Simulation summary

Task: estimate the DFT (PBEsol) result for a freestanding sheet of In2AsBi (remark: doubtful).
Answer: vacuum work function 4.11 eV

Task: estimate the DFT (PBEsol) result for the (111) surface of NiSi2 (nickel disilicide) (space group Fm-3m, No. 225) (12.4 Å thick layer).
Answer: surface formation energy 1.20 J/m^2

Q: What does DFT (PBEsol) give for a (11-20)-oriented Cd2SeTe surface (space group R3m, No. 160) (4.5 Å thick layer)?
A: The surface formation energy is 0.24 J/m^2.

Task: estimate the GLLB-SC result for Ga4SSe3 (space group Cm, No. 8).
Answer: electron effective mass m* 0.19 m0

Task: estimate the r²SCAN+D3(BJ) result for a freestanding sheet of β-anhydrous magnesium chloride (4 layers thick).
Answer: EA 1.86 eV

Task: estimate the DFT-LDA result for ScPd5I2 (space group I4/mmm).
Answer: formation energy -0.69 eV/atom

Task: estimate the DFT (PBEsol) result for the N_{C}× defect in Zr4CN (space group Cmmm, No. 65) (supercell of 24 atoms).
Answer: electronic density of states near the Fermi level (within about 0.4 eV) 0.573 states/eV per atom

Task: estimate the DFT (PBE) result for gray tin (elemental tin).
Answer: a-axis lattice constant 6.653 angstrom, crystal density 5.355 g/cm3, nearest-neighbor distance averaged over all atoms 2.881 angstrom and shortest distance between non-H atoms 2.881 angstrom
As measured, it has a = 6.493 Å (diamond cubic (alpha)) and a density of 5.8 g/cm³ (gray tin, diamond type).

Task: estimate the PBE+D3(BJ) result for Sc substituting for Sn in SnMoS4 (space group P-6m2) (under -2% of biaxial strain in the (0001) plane, 1 in 4).
Answer: a-axis lattice constant 3.300 angstrom, lattice constant c 12.08 angstrom, avg. dopant–NN distance (6 neighbors) 2.512 angstrom and relative variation of the volume per atom 1.008 %

Q: What does DFT (PBE) give for the Al_{Pt} defect in a sheet of PtS2 (platinum disulphide) (doped with 14.3% aluminum)?
A: The vacuum work function is 6.42 eV.

Q: What does DFT (PBEsol) give for the (110) surface of L10 FePt (space group P4/mmm) (9.5 Å film) (remark: doubtful: the k-mesh, or the interpolation on it, may be too coarse)?
A: The electronic density of states near the Fermi level (within about 0.2 eV) is 0.855 states/eV per atom and the spin polarization near E_F is -51.05 %.

Task: estimate the DFT (PBEsol) result for the Mg_{Au} defect (next to 4 Bi and 8 Pd) in Pd6Au3In2Bi (space group Fmmm, No. 69) (substitution level 1/6).
Answer: a-axis lattice constant 6.001 angstrom, b lattice parameter 5.999 angstrom, lattice constant c 22.39 angstrom, avg. dopant–NN distance (12 neighbors) 2.905 angstrom and relative variation of the volume per atom -0.067 %

Q: What does LAK give for a freestanding sheet of Al3BN4 (remark: doubtful: it includes the strain energy of another functional's geometry)?
A: The enthalpy of mixing from the two-dimensional end members BN and AlN of the same structure type is 205.8 meV per atom.

Q: What does DFT (r2SCAN) give for the (001) surface of Si (space group Ia-3) (10.0 Å film, hydrogen-capped)?
A: The γ (relative to bulk and molecular H2) is 0.029 J/m^2.

Task: estimate the DFT (r2SCAN) result for the (001) surface of Ag2In5 (space group C2/m) (21.3 Å film) (remark: doubtful: it includes the strain energy of another functional's geometry).
Answer: surface formation energy 0.43 J/m^2

Task: estimate the hybrid DFT (HSE06) result for C substituting for N (next to 3 Si) in Hf3Si3N8 (space group R3) (12.5% C) (remark: doubtful).
Answer: calculated width of the largest electronic gap close to E_F 1.832 eV